formula	space group	case	theory	remark	result	experiment
α-Mg3Bi2	P-3m1, No. 164	-	vdW-DF2	-	cell volume per atom 31 A^3/atom	-
ZnMoO4	P-1, No. 2	-	r²SCAN	-	electronic dielectric constant 3.55	-
MnP-type IrSi	Pnma	-	HSEsol	-	cell volume per atom 14 A^3/atom	volume 13.99 Å³/atom (diffraction)
Cs2SnI6	Fm-3m	-	r²SCAN+rVV10	-	cell volume per atom 44 A^3/atom	volume 43.67 Å³/atom (293 K, diffraction)
CsCdInTe3	C2/c, No. 15	-	HSE06, corrected for spin-orbit coupling	-	computed energy band gap 1.8 eV	band gap 1.78 eV (monoclinic)
YMnO3	P63cm	on the r2SCAN+U structure	r²SCAN+U with independent particles and HSE06's gap, where absorption reaches 1 per μm	-	computed optical bandgap 2.59 eV	optical gap 1.28 eV (hexagonal, single crystal, 298 K, absorption edge)
C14 Laves phase TiCr2	-	-	PBE	-	magnetic moment per atom 0.0 μB per atom	-
FeB-type ThSi	-	-	r²SCAN	-	heat of formation -0.7 eV atom⁻¹	formation enthalpy -126 kJ/mol (298 K)
Nb2CAs MAX phase	P63/mmc	-	SCAN	-	C33 373 GPa; C44 172 GPa; C66 115 GPa	-
Li2GeO3	Cmc21, No. 36	-	PBE+D3	the highest polar mode's	TO phonon frequency at Γ 780 1/cm	-
zhangpeishanite (BaClF)	-	-	r²SCANh	-	cell volume per atom 23 A^3/atom	volume 23.25 Å³/atom (diffraction)
Ti4O7	P-1, No. 2	-	r²SCAN+D3	-	cell volume per atom 10 A^3/atom	volume 10.57 Å³/atom (diffraction)
zinc-blende BeSe	F-43m	on the r2SCAN structure	B3LYP	-	computed energy band gap 4.2 eV	band gap 4.0 eV
tenorite (CuO)	-	-	r²SCAN+rVV10	the highest polar mode's	TO phonon frequency at Γ 543 1/cm	-
hexagonal WC	P-6m2	-	BLYP	-	heat of formation 0.0 eV atom⁻¹	formation enthalpy -38 kJ/mol (298 K)
CdI2-type TiCl2	-	-	HSE06	-	computed direct gap E_g^dir 2.90 eV	-
LiNb3O8	P21/c, No. 14	-	r²SCAN0	-	unit cell dimension a 7.434 Å; unit cell dimension b 4.995 Å; unit-cell parameter c 15.233 Å; interaxial angle β 107.41 degrees	a = 7.456 Å (powder X-ray diffraction, on the paper's own axes)
Cr2AlC MAX phase	P63/mmc	-	vdW-DF-cx	-	spin moment of chromium 0.39 Bohr magnetons; spin moment of carbon 0.01 Bohr magnetons	-
BaNd2ZnO5	I4/mcm, No. 140	-	PBE+D3	-	cell volume per atom 15 A^3/atom	volume 14.72 Å³/atom (diffraction)
H4B2O4	P21/c, No. 14	-	LAK	-	heat of formation -1.4 eV atom⁻¹	H4B2O4 (phase not stated): formation enthalpy -1410 kJ/mol (single crystal, 298.15 K, solution reaction calorimetry)
gamma-Ni31Si12	-	-	r²SCAN+D4	-	effective isotropic shear modulus μ 78.2 GPa; E_iso 211 GPa; aggregate Poisson's ratio 0.347; C11 350 GPa; C12 187 GPa; C13 163 GPa	Ni31Si12 (P321): Young's modulus 177 GPa (average for polycrystalline thin film)
fcc Au	-	-	LDA	-	C33 214 GPa; C44 36.9 GPa; C66 36.9 GPa	C44 42 GPa (fcc, 298 K)
defect chalcopyrite ZnGa2S4	-	geometry: r2SCAN	DD-RSH-CAM with spin-orbit coupling	-	computed direct gap E_g^dir 4.12 eV	-
CoP	Pnma, No. 62	-	PBE+D3	-	cell volume per atom 11 A^3/atom	volume 11.66 Å³/atom (diffraction)